First-principles data

| Crystal | Symmetry | System | Theory | Remark | Calculated E_g^dir [eV] | expt. |
|---|---|---|---|---|---|---|
| GaNbS2Se2 | Pm | sheet, 1 layer | r2SCAN+D3(BJ) | - | 0.299 | - |
| Sb2SeTe2 | R3m | sheet, 3 layers | HSE03 | - | 0.297 | bulk Sb2SeTe2 (alloy, R-3m): band gap = 0.24 eV (300 K, infrared transmission) |
| ε-GaTe | P-6m2 | - | rev-vdW-DF2 | - | 0.334 | GaTe (P63/mmc): smallest direct gap = 1.45 eV (film, optical transmission) |
| BiSnSbTe4 | C2/m | - | HSE06@PBE | doubtful: the step to a band edge, which was taken from another method's bands, may not hold here | 0.355 | - |
| Al4P2AsSb | Cm | (010) surface, 4.1 Å film | HSE06@PBE | - | 2.762 | - |
| rhombohedral BN | - | isolated sheet, 2 ML | HSE06@PBE | - | 6.001 | BN (hexagonal (layered), P63/mmc): smallest direct gap = 6.42 eV (film, 300 K, photocurrent excitation spectroscopy) |
| valentinite (Sb2O3) | - | (001)-oriented surface, 5.4 Å thick film | PBE | - | 0.552 | bulk Sb2O3 (orthorhombic, Pccn): optical gap = 3.3 eV |
| CdI2-type SnSe2 | - | - | HSE06@PBE | - | 1.489 | smallest direct gap = 1.62 eV (optical measurement) |
| AlGa4P5 | R3m | (11-20)-oriented surface, 7.7 Å thick film | HSE06 | - | 2.380 | - |
| ZrSiO4 | I-4m2 | (100)-oriented surface, 7.5 Å thick film | HSE06@PBE | - | 5.284 | - |
| Ge5Si2C | P3m1 | (11-20)-oriented surface, 7.5 Å thick film | LDA | - | 0.627 | - |
| 3R-MoS2 | R3m | - | LDA | - | 1.804 | - |
| Ge4NF4Cl | Cm | - | HSE06@PBE | - | 3.559 | - |
| Sb2Se2Te | R3m | isolated sheet, layer number N = 1 | r2SCAN+D3(BJ) | - | 1.097 | - |
| α-GeS | - | isolated sheet, 4 ML | LDA | - | 1.254 | bulk GeS (Pnma): smallest direct gap = 1.59 eV (single crystal, 295 K, photoreflectance) |
| Zn3Cd2Se2Te3 | R3m | (11-20)-oriented surface, 8.7 Å thick film | PBE | - | 1.476 | - |
| W2SSe3 | Pmn21 | - | HSE06@PBE | - | 1.740 | - |
| HgCdS2 | Pmn21 | (100)-oriented surface, 6.3 Å thick film | HSE06@PBE | - | 2.549 | - |
| RbTiPBr2 | P-6m2 | (11-20) surface, 6.3 Å film | r²SCAN | - | 1.658 | - |
| HfSiO4 | I41/amd | - | r²SCAN | - | 6.367 | - |
| byströmite (MgSb2O6) | - | (100)-oriented surface, 9.4 Å thick film | HSEsol | - | 3.363 | bulk MgSb2O6 (P42/mnm): optical gap = 4.3 eV (powder, optical) |
| rh-In2O3 | - | (0001)-oriented surface, 9.7 Å thick film | HSE06@PBE | - | 2.841 | bulk In2O3 (cubic, Ia-3): band gap = 2.8 eV |
| ZnMg3O4 | R-3m | (11-20)-oriented surface, 4.5 Å thick film | r²SCAN | - | 1.176 | - |
| Ga3AlN4 | Cm | (010) surface, 4.7 Å film | LDA | - | 1.436 | Ga3AlN4 (alloy, P63mc): band gap = 3.95 eV (film, 106 nm, 300 K, spectroscopic ellipsometry) |